Task: estimate the PBEsol+D3 result for BaCaAuSb (barium calcium gold antimonide) (space group F-43m, cubic).
Answer: computed min. direct gap 0.780 eV

Task: estimate the AM05 result for AgScSe2 (silver scandium selenide) (space group I-42d, tetragonal) (constrained to the AgInSe2 lattice).
Answer: computed min. direct gap 1.947 eV

Q: What does r²SCAN+D3(BJ) give for InAl3PSb3 (space group R3m, rhombohedral)?
A: The computed min. direct gap is 0.666 eV.

Task: estimate the GW (G0W0@r²SCAN) result for Al7P3As2Sb2 (space group R3m).
Answer: computed min. direct gap 1.595 eV

Task: estimate the LDA result for phenacite-type trigermanium tetranitride (at a pressure of 5 GPa).
Answer: computed min. direct gap 2.502 eV

Q: What does LDA give for Ba4Zn2Sb3P (space group Cm, monoclinic)?
A: The computed min. direct gap is 0.506 eV.

Q: What does HISS give for ordered AlP0.6Sb0.4 (space group Imm2, orthorhombic)?
A: The computed min. direct gap is 1.150 eV.

Task: estimate the rVV10 result for WMo2STe3Se2 (space group Cm, monoclinic) (ε_biax = +3% in the (001) plane).
Answer: computed min. direct gap 0.976 eV

Task: estimate the HSE06 result for CsInSe (space group C2/m).
Answer: computed min. direct gap 1.795 eV

Q: What does DSH give for LiCuGa2Se4 (lithium copper gallium selenide) (space group I-42m, tetragonal)?
A: The computed min. direct gap is 2.160 eV.

Q: What does TASK give for RbCdClBr2 (space group P21/m, monoclinic) (ε_biax = -0.75% in the (001) plane)?
A: The computed min. direct gap is 4.965 eV.

Task: estimate the PBE0-1/3 result for MgCd3SeTe3 (space group Pmm2) (-1% uniaxial strain along [010]).
Answer: computed min. direct gap 2.886 eV

Task: estimate the GFN1-xTB (tight binding) result for β-Cu2HgI4 (space group I-42m) (-1.5% uniaxial strain along [001]).
Answer: computed min. direct gap 2.920 eV
Experimentally, Cu2HgI4 (I-42m) has a band gap of 1.96 eV (film, optical measurement).

Q: What does GW (G0W0@r²SCAN) give for Y2Ge2O7 (space group C2/m)?
A: The computed min. direct gap is 6.483 eV.

Task: estimate the LDA result for ordered AlP0.5As0.5 (space group P-4m2, tetragonal) (at a pressure of 8 GPa).
Answer: computed min. direct gap 1.190 eV

Q: What does PBEsol0 give for Cs2AcLaTeS3 (space group Pm, monoclinic)?
A: The computed min. direct gap is 3.323 eV.

Task: estimate the PBEsol result for Li3Sb (space group Fm-3m) (+1.2% shear strain between [110] and [001]).
Answer: computed min. direct gap 2.388 eV
In the lab, Li3Sb (Fm-3m) shows a smallest direct gap of 3.1 eV (film, optical).

Q: What does HSE06@PBE give for SrZn2As2 (strontium zinc arsenide) (space group P-3m1, trigonal)?
A: The computed min. direct gap is 1.094 eV.

Task: estimate the evGW@r²SCAN result for Rb3BAs2 (space group C2/c, monoclinic) (at a pressure of 1.5 GPa).
Answer: computed min. direct gap 3.288 eV

Task: estimate the HSE06 result for LaTeCl (space group P4/nmm, tetragonal).
Answer: computed min. direct gap 1.191 eV

Q: What does HSE06 give for Ag2AuTlTiSe4 (space group P-42m, tetragonal) (constrained to the Ag2AuTlTiS4 lattice)?
A: The computed min. direct gap is 2.584 eV.

Task: estimate the HSE06 result for ordered Ga0.4Al0.6As (space group Cm, monoclinic).
Answer: computed min. direct gap 2.171 eV

Q: What does HSE06 give for CdGaAsS (space group R3m, rhombohedral)?
A: The computed min. direct gap is 1.419 eV.

Task: estimate the WC result for CsRb2PF6 (space group R3, rhombohedral).
Answer: computed min. direct gap 4.789 eV